{"formula": "L12 Ag₃In", "case": "+1.2% [111] uniaxial strain", "xc": "HSE06", "computed band gap E_g [eV]": 0.0}
{"formula": "Ne", "sg": "Im-3m", "case": "at 1.5 GPa", "xc": "r²SCAN+D3(BJ)", "computed band gap E_g [eV]": 13.6, "experiment": "Ne (Fm-3m) at ambient pressure: band gap 21.69 eV (experimental value quoted from Haensel et al.)"}
{"formula": "Dy₂CuGa", "sg": "#123", "case": "-2.25% [001] uniaxial strain", "xc": "HSE06", "remark": "not the ground state", "computed band gap E_g [eV]": 0.0}
{"formula": "K₂ZrTaC₆", "sg": "#225", "xc": "HSE06", "computed band gap E_g [eV]": 0.0}